Simulation summary

| Crystal | Symmetry | System | experiment | Theory | Remark | Result |
|---|---|---|---|---|---|---|
| SrCr2As2 | I4/mmm | - | ordered moment = 1.9 μB (polycrystal, for Cr, 12 K, neutron powder diffraction) | vdW-DF-C09 | not the ground state | electronic density of states near the Fermi level (within about 0.4 eV) 0.738 states/eV per atom; spin polarisation in the vicinity of the Fermi level -11.74 %; maximum spin magnetic moment on a single atom 2.495 μ_B |
| GaZnMn4C2 | No. 187 | neutral C monovacancy (VC), 32-atom simulation cell | - | r2SCAN meta-GGA | - | electronic density of states near the Fermi level (within about 0.4 eV) 0.400 states/eV per atom; spin polarisation in the vicinity of the Fermi level -30.66 %; total spin moment per cell 42.1 μ_B; maximum spin magnetic moment on a single atom 3.039 μ_B |
| Al4Pd3Ca2Ge | No. 115 | Si substituting for Al (SiAl) (site 3 of 3), doped with 5% silicon | - | r2SCAN meta-GGA | - | electronic density of states near the Fermi level (within about 0.4 eV) 0.432 states/eV per atom |
| Ir2CaSi | No. 141 | Pb substituting for Si (PbSi), on 1 of 8 sublattice sites | - | BEEF-vdW | - | electronic density of states near the Fermi level (within about 0.4 eV) 0.470 states/eV per atom |
| Ni9HfSi2 | No. 123 | - | - | r2SCAN+SOC | - | electronic density of states near the Fermi level (within about 0.4 eV) 0.558 states/eV per atom |
| Sn2ZnAu3Sc3 | No. 38 | - | - | r2SCAN+D3(BJ)+SOC | - | electronic density of states near the Fermi level (within about 0.4 eV) 0.384 states/eV per atom |
| Ti5Ru4Ga | P4/mmm | neutral Ru vacancy (site 2 of 2), 40-atom cell | - | r2SCAN+rVV10 | - | electronic density of states near the Fermi level (within about 0.4 eV) 0.448 states/eV per atom |
| ordered Sn0.5Ge0.2Si0.3 | No. 44 | neutral Sn-on-Ge antisite (SnGe) (site 2 of 2), 30-atom simulation cell | - | r2SCAN meta-GGA | - | electronic density of states near the Fermi level (within about 0.4 eV) 0.090 states/eV per atom |